At the r²SCAN level, tetragonal Ba9O30SrTi10 in P4, tetragonal (at the r2SCAN+rVV10 geometry) shows an optical permittivity ε_opt of 5.58. In the lab, PbTe (Fm-3m) shows an electronic permittivity of 33 (300 K). According to RPBE, rock-salt PbTe in Fm-3m has an optical permittivity ε_opt of 23.9. Experiment gives CuAlO2 (R-3m) an electronic permittivity of 3.6 (single crystal, along c, refractive index from interference fringes). At the PBE0 level, 3R-copper aluminum oxide shows an optical permittivity ε_opt of 4.53. At the LDA level, thortveitite-type manganese pyrophosphate shows an optical permittivity ε_opt of 3.72. According to r²SCAN, zabuyelite (lithium carbonate) has an optical permittivity ε_opt of 2.34. According to HSEsol, wakefieldite (yttrium orthovanadate) has an optical permittivity ε_opt of 3.80. In experiments on AgBr (Fm-3m), the electronic permittivity is 4.6 (from n squared). At the RPBE level, rock-salt AgBr in Fm-3m shows an optical permittivity ε_opt of 5.39. According to HSEsol, Na2MoO4 in Fd-3m has an optical permittivity ε_opt of 2.75. According to GGA-PBE, α-lithium orthoborate has an optical permittivity ε_opt of 2.63. Measurements on TlCl (Pm-3m) find an electronic permittivity of 5.1 (CsCl type, infrared reflectivity oscillator fit). According to HSE, cubic thallium chloride in Pm-3m, cubic (at the r2SCAN+rVV10 geometry) (remark: on the structure from r²SCAN+rVV10) has an optical permittivity ε_opt of 4.96. Experiment gives NaBr (Fm-3m) an electronic permittivity of 2.62 (square of refractive index, labelled sodium D line). At the r2SCAN+rVV10 with independent particles and HSE06's gap level, rock-salt sodium bromide (at the r2SCAN+rVV10 geometry) shows an optical permittivity ε_opt of 2.86. According to B3LYP, LiAl(PO4)(OH) in P-1 has an optical permittivity ε_opt of 2.57. According to HSE, trigonal barium nickel tantalate in P-3m1, trigonal (geometry optimized at the r²SCAN-D4 level) (remark: on the structure from r²SCAN+D4) has an optical permittivity ε_opt of 4.35. According to HSE, ZnCr2O4 in Fd-3m (on the r2SCAN+U structure) (remark: on the structure from r²SCAN+U) has an optical permittivity ε_opt of 4.38. At the r²SCAN level, SrGeO3 in Pm-3m shows an optical permittivity ε_opt of 4.28. At the PBE+D3 level, orthorhombic barium magnesium fluoride in Cmc2_1, orthorhombic shows an optical permittivity ε_opt of 2.30.